Calculated properties

When hcp copper (P6_3/mmc) (hexagonal close-packed starting structure) is calculated with GFN1-xTB (tight binding), the volume per atom is 14.0 Å³/atom. In the lab, Cu (Fm-3m) shows a volume of 11.49 Å³/atom (180 K, diffraction). When LaNaO6Zr2 (Pmm2) (external pressure of 9 GPa) is calculated with SevenNet-0 (machine-learned potential), the volume per atom is 13.7 Å³/atom. We ran PBEsol on anatase (titanium dioxide) and found that its volume per atom is 11.3 Å³/atom. In the lab, it shows a volume of 11.17 Å³/atom (diffraction). When Ge3O8Sn5 (Cm) (external pressure of 0.5 GPa) is calculated with LDA, the volume per atom is 15.3 Å³/atom. We ran r²SCAN on AlInN5Sc3 (Cm) and found that its volume per atom is 11.1 Å³/atom. We ran PBEsol on Nb5Te4 (I4/m) and found that its volume per atom is 21.4 Å³/atom. In the lab, it shows a volume of 21.63 Å³/atom (diffraction). When AlAuHf2O6 (Pmm2) (external pressure of 5 GPa) is calculated with MACE-MPA-0 (machine-learned potential), the volume per atom is 13.2 Å³/atom. When N4TiZr3 (Pmmm) (biaxially strained by +0.8% in the (010) plane) is calculated with PBE, the volume per atom is 11.7 Å³/atom. When Sn2Si3Ge4C (P3m1) (at 4 GPa) is calculated with GFN1-xTB (tight binding), the volume per atom is 21.3 Å³/atom. We ran PBE on AlMn8Nb2V (P3m1) and found that its volume per atom is 12.6 Å³/atom. When CoFe2Ni2Pt3 (Pmmm) is calculated with PBEsol, the volume per atom is 12.6 Å³/atom. We ran vdW-DF2 on MoO6W (Amm2) (external pressure of 3 GPa) and found that its volume per atom is 14.6 Å³/atom.